DFT results

We ran an estimate of Ce³⁺'s light (PBEsol ΔSCF and a learned potential's force constants, scaled to measurement) on Na₂Ba₃Sr₃Ca₂B₆N₁₂ in P1̄ and found that its est. Ce(III) 5d-to-4f transition energy in emission is 2.26 eV.